{"compound": "LiAlSnSe4", "space_group": "I-4", "method": "HSE06", "computed least direct gap [eV]": 2.88}
{"compound": "Mn2OS", "space_group": "Pmc21, No. 26", "method": "GGA-PBE", "largest atomic moment [μB]": 3.55, "magnetisation [T]": 0.00, "lead of parallel spins over the best other order [meV per magnetic atom]": -389}
{"compound": "Sm2Rh4InPb", "space_group": "P4/mmm", "method": "GGA-PBE", "remark": "4f levels left out", "computed band gap [eV]": 0.0}
{"compound": "AgDyGe", "space_group": "P-62m, No. 189", "method": "r²SCAN", "formation energy [eV/atom]": -0.7}
{"compound": "Y2LiNaO4", "space_group": "Pmma, No. 51", "method": "HSE06", "computed band gap [eV]": 5.9}
{"compound": "AuK2", "space_group": "I4/mmm, No. 139", "method": "GGA-PBE", "density [g/cm³]": 3.42, "energy above competing phases [meV/atom]": 3, "cohesive energy [eV/atom]": 1.80, "states at Fermi level [per eV per atom]": 0.63}
{"compound": "SrCuSF", "space_group": "P4/nmm", "expt.": "volume 16.94 Å³/atom (diffraction)", "method": "r²SCAN", "volume [Å³/atom]": 17}
{"compound": "PbO2H2", "space_group": "Fdd2, No. 43", "method": "r2SCAN+rVV10", "lowest optical vibration at Γ [cm⁻¹]": 54, "highest vibration at Γ, with the longitudinal shift [cm⁻¹]": 3562}
{"compound": "Zr3Se4S2", "space_group": "C2/m, No. 12", "method": "r²SCAN", "volume [Å³/atom]": 26}
{"compound": "SrMn2O4", "space_group": "C2221", "method": "r2SCAN+U+rVV10", "density [g/cm³]": 5.32}
{"compound": "GaNb2C MAX phase", "space_group": "P63/mmc, No. 194", "method": "r²SCAN", "formation energy [eV/atom]": -0.6}
{"compound": "Ta2BaCsS6", "space_group": "P-3m1, No. 164", "method": "HSE06", "computed band gap [eV]": 0.2}
{"compound": "Fe2CaSrO4", "space_group": "I4/mmm, No. 139", "method": "r2SCAN+U+rVV10", "magnetic moment [μB/atom]": 0.0}
{"compound": "Nb2Mn4O13", "space_group": "C2/m, No. 12", "method": "r²SCAN", "density [g/cm³]": 4.49, "energy above competing phases [meV/atom]": 146, "cohesive energy [eV/atom]": 5.49}
{"compound": "SiSCl2", "space_group": "C2/m, No. 12", "method": "r2SCAN+D4", "volume [Å³/atom]": 27}
{"compound": "Nb2NiO6", "space_group": "P-31m, No. 162", "method": "r2SCAN+U", "largest atomic moment [μB]": 1.74, "magnetisation [T]": 0.00, "lead of parallel spins over the best other order [meV per magnetic atom]": -5}